Computed values

According to rev-vdW-DF2, TiSeHBr (No. 160) has a mean electron mass of 1.13 electron masses.
At the r2SCAN meta-GGA level, TaNb2WGa2 (P4mm) (2 + 2 superlattice) shows a reflectance at 589 nm of 52.27 %, a refractive index at 589 nm of 3.793, an extinction coefficient at 589 nm of 2.968, a refractive index at 193 nm of 1.975 and an extinction coefficient at 193 nm of 2.775.
According to GGA-PBEsol, In2BrCl (No. 59) (superlattice period 4 + 4) (remark: doubtful) has a hole mass (harmonic mean over directions) of 0.252 m_e.
At the r2SCAN meta-GGA level, NiSnSb2 (No. 156) shows a lattice constant a of 4.145 Å, a lattice constant c of 7.565 Å, a density of 6.211 g/cm³, a mean distance to the nearest neighbour of 2.567 Å and a mean distance from Sb to its nearest neighbour of 2.487 Å.
At the PET-OMAD-S (machine-learned potential) level, MgCdTeSe (No. 123) (superlattice period 3 + 3) shows a volume of 24 Å³ per atom.
According to HSE06 hybrid DFT, In2Ga2P2AsSb (No. 5) (superlattice period 3 + 3) has a calculated band gap of 1.0 eV.
At the r2SCAN meta-GGA level, Ba2Mg4Au2ZnCd (No. 99) (superlattice period 2 + 2) shows a calculated band gap of 0.0 eV.
At the DFT-LDA level, MnNiS2 (No. 115) shows a calculated band gap of 0.0 eV.
At the r2SCAN meta-GGA level, Ta2WAl (No. 123) shows an energy of formation of -0.2 eV per atom.
According to r2SCAN meta-GGA, SrCaAgMg (No. 6) (superlattice period 1 + 1) has a mean distance from Sr to its 7 nearest neighbours of 3.470 Å and a mean distance from Ca to its 7 nearest neighbours of 3.424 Å.
According to SevenNet-l3i5 (machine-learned potential), IrRuO4 (P21/c) (1 + 1 superlattice) has an energy of formation of -0.8 eV per atom.
According to r2SCAN meta-GGA, TaTeS3 (No. 40) (remark: doubtful: it includes the strain energy of another functional's geometry) has an energy of formation of -0.6 eV per atom.
According to RPA@r2SCAN, TiNi2Si2 (I4/mmm) has an energy of formation of -0.5 eV per atom.
According to r2SCAN meta-GGA, Ta3Al (No. 63) has a reflectance at 589 nm of 55.40 %, a refractive index at 589 nm of 3.616 and a refractive index at 193 nm of 1.583.
According to PBEsol+DMFT, MoWAl10 (No. 149) (superlattice period 1 + 1) has a largest lasting moment of a d shell in the paramagnet of 0.070 μB, a largest instantaneous moment of a d shell of 1.726 μB and a mass enhancement of the quasiparticles of 1.031.
At the SevenNet-l3i5 (machine-learned potential) level, purple plague (AuAl2) (No. 225) shows an energy of formation of -0.4 eV per atom. As measured, it has a formation enthalpy of -30.2 kcal/mol (298 K).
According to GGA-PBEsol, Cs5KSb2 (No. 187) has a volume of 51 Å³ per atom.
At the r2SCAN meta-GGA level, Ti2SeS (No. 187) (superlattice period 4 + 4) shows a density of 5.374 g/cm³, a mean distance to the nearest neighbour of 2.531 Å, a lattice constant a of 3.341 Å, a lattice constant c of 26.43 Å, a mean distance from Se to its 6 nearest neighbours of 2.583 Å and a mean distance from S to its 6 nearest neighbours of 2.498 Å.
At the r2SCAN+SOC level, CuAgAlFeS4 (No. 3) (superlattice period 2 + 2) (remark: not the ground state) shows a calculated band gap of 0.0 eV.
According to PET-OMAD-S+D3(BJ) (machine-learned potential), CsKAu2Cl8 (No. 2) (superlattice period 2 + 2) has an energy of formation of -1.0 eV per atom.
At the GGA-PBEsol level, MoNi3Cu4 (No. 115) shows an energy of formation of 0.1 eV per atom.
At the r2SCAN meta-GGA level, ScCo2Al2 (No. 139) shows a density of states within about 0.4 eV of the Fermi level of 0.563 states/eV per atom.
At the r2SCAN meta-GGA level, Pd3Sn (Pmmn) shows a density of states within about 0.4 eV of the Fermi level of 0.384 states/eV per atom.
At the vdW-DF3-opt2 level, VPdPt (No. 59) (superlattice period 2 + 2) shows a volume of 14 Å³ per atom.
According to OFR2, Ni2Au (No. 164) has a net moment of 0.4 μB per atom.
At the r2SCAN meta-GGA level, V2CrAl (No. 131) shows a density of states within about 0.4 eV of the Fermi level of 1.164 states/eV per atom.
At the AM05 level, SrCaAg2P2 (No. 164) shows a volume of 21 Å³ per atom.
At the GGA-PBEsol level, NbCd3 (Pm-3m) shows a volume of 19 Å³ per atom. Experimentally, it has a volume of 18.72 Å³/atom (diffraction).
At the HSE12s level, rock-salt HgSe (No. 225) shows a density of states within about 0.4 eV of the Fermi level of 0.360 states/eV per atom.
At the GGA-PBEsol level, Co4PtNi (No. 191) shows a lattice constant a of 3.979 Å, a lattice constant c of 4.974 Å, a density of 11.92 g/cm³, a mean distance to the nearest neighbour of 2.360 Å and a mean distance from Co to its 11 nearest neighbours of 2.504 Å.
At the LDA (VWN) level, SmOBr (No. 129) (remark: doubtful: the average over energy may be far from the value at the Fermi level itself, and can even change the other way) shows a density of states within about 0.4 eV of the Fermi level of 2.594 states/eV per atom.
According to DFT-LDA, a nanosheet of WSTe (double layer, interlayer rotation 180°, S at the Te top site) has a calculated band gap of 0.0 eV.